spinel Sc2MnSe4: calculated and measured properties

### Lattice constant a
| source | value | notes |
|---|---|---|
| GGA-PBEsol | 10.96 Å | calculated |
| GGA-PBE | 11.14 Å | calculated |
| experiment | 11.11 Å | spinel |
| experiment | 11.087 Å | cubic spinel, 20 K, neutron powder diffraction |

### Net moment
| source | value | notes |
|---|---|---|
| GGA-PBE | 0.714 μB/atom | calculated |
| DFT-LDA | 0.714 μB/atom | calculated |
| r2SCAN+rVV10 | 0 μB/atom | calculated |
| GGA-PBEsol | 0.714 μB/atom | calculated |
| r²SCAN | 0 μB/atom | calculated |
| experiment | 0.6786 μB | saturation moment per atom, single crystal, in a saturating field, 0.5 K, pulsed-field magnetization to 23 T |

### Curie-Weiss temperature
| source | value | notes |
|---|---|---|
| r²SCAN | -34 K | calculated |
| experiment | -18.4 K | by magnetic susceptibility, on a polycrystal |